Ir₄YSrC₄ (space group F222) was studied in PET-MAD-S 1.6 (machine-learned potential), where its formation energy equals 0.07 eV/atom.

Within PBE, BeZnSeTe (space group P3m1) is found to have an electron effective mass of 0.20 m_e.

CuAgAs₂S₂ (space group Pmn2₁) ((001) plane strained biaxially by +1%) was studied in PBE+D3(BJ), where its calculated band gap equals 0.00 eV.

Within SevenNet-l3i5 (machine-learned potential), Tl₃AsSe₂S (space group Cm) (at 2 GPa) is found to have a volume of 27.3 Å³/atom.

ordered NaTa₀.₅Nb₀.₅O₃ (space group P4/m) was studied in r²SCAN, where its hole mass (harmonic mean over directions) equals 1.673 m_e.

Zr₃N₂ (space group R3̄m) was studied in PBE, where its calculated band gap equals 0.00 eV.

ordered Ga₀.₅Al₀.₅P₀.₅As₀.₅ (space group Pmm2) (-0.8% [010] uniaxial strain) was studied in PBEsol, where its lattice constant a equals 3.934 Å, its lattice constant b equals 3.904 Å, its lattice constant c equals 5.579 Å, its density equals 3.926 g/cm³, its mean distance to the nearest neighbour equals 2.390 Å and its shortest distance from P to its first shell of neighbours equals 2.374 Å.

Within PET-OMat-S (machine-learned potential), YAlO₃ (yttrium orthoaluminate) (space group R3̄c) (+0.5% [0001] uniaxial strain) is found to have an energy relative to the unstrained cell of 0.271 meV/atom and a uniaxial stress, positive in tension of 1.621 GPa.

AgCrSe2 (space group R3m) (-3% biaxial strain in the (11-20) plane) was studied in PBE, where its magnetic moment equals 0.75 μB/atom. In experiments on unstrained AgCrSe2 (hexagonal delafossite-type, polar R3m), the saturation moment per atom is 0.7 μB (single crystal, in a saturating field, pulsed-field magnetization).

Within PBE+U, CrLiK₂F₆ (space group Fm3̄m) is found to have a formation energy of -3.16 eV/atom.

Within PET-OMat-S (machine-learned potential), ordered In₀.₅Ga₀.₅Se₀.₅Te₀.₅ (space group Ima2) (remark: without LO-TO splitting) is found to have a highest zone-center phonon of 204 cm-1.

Within PBE, Pt (platinum) (space group Fm3̄m) is found to have a density of states within about 0.2 eV of the Fermi level of 1.865 states/eV per atom and a mean Fermi velocity of 4.139 10⁵ m/s.